Simulation summary

At the PBEsol level, tetragonal calcium titanate perovskite (+0.75% axial strain in the [100] direction) shows a cell volume per atom of 11.1 Å³/atom. As measured, unstrained CaTiO3 (I4/mcm) has a volume of 11.76 Å³/atom (298 K, diffraction).
At the PBEsol level, LaRbOSe [#25] shows a polycrystalline shear modulus in the Voigt-Reuss-Hill approximation of 11.00 GPa, a Hill-averaged Young's modulus of 29.19 GPa, a Voigt-Reuss-Hill Poisson ratio ν_VRH of 0.327, a speed of sound (longitudinal, polycrystalline) of 3.169 km/s and a polycrystalline transverse sound velocity of 1.609 km/s.
According to revPBE, In2TeSe [#160] has a theoretical band-gap energy of 0.15 eV.
According to PBE+D3(BJ), PtIrO4 [#164] has a lowest ω_opt(Γ) (< 0 if imaginary) of 29.61 cm-1.
At the r2SCAN level, indium antimonide [#59] (remark: doubtful) shows a cell volume per atom of 28.2 Å³/atom. Measurements on InSb (F-43m) find a volume of 33.98 Å³/atom (diffraction).
According to r2SCAN, CaCd2P2 [P-3m1] (at 6 GPa) has a theoretical band-gap energy of 1.52 eV. In the lab, CaCd2P2 (P-3m1) at ambient pressure shows a band gap of 1.58 eV (powder, photoluminescence).
According to GFN1-xTB (tight binding), a sheet of MoS2 (-1.5% uniaxial strain along a shortest lattice vector) has a lowest ω_opt(Γ) (< 0 if imaginary) of 241.6 cm-1.
According to PBE, zinc silicate [#122] has a cell volume per atom of 11.8 Å³/atom. In the lab, Zn2SiO4 (R-3) shows a volume of 12.46 Å³/atom (diffraction).
At the MACE-MPA-0 (machine-learned potential) level, calcium disulfide [#139] shows a cell volume per atom of 25.2 Å³/atom.
At the PBE level, SnGeTi2O8 [#47] (+1.6% axial strain in the [001] direction) shows a hole effective mass mh* harmonically averaged over directions of 1.706 m0.
According to LDA, KLaTiO4 [P4/nmm] (at 5 GPa) has a cell volume per atom of 13.0 Å³/atom. As measured, KLaTiO4 (P4/nmm) at ambient pressure has a volume of 14.20 Å³/atom (298 K, diffraction).
At the MACE-MPA-0+D3(BJ) (machine-learned potential) level, Al2InP3 [#156] (at 6 GPa) shows a cell volume per atom of 20.6 Å³/atom.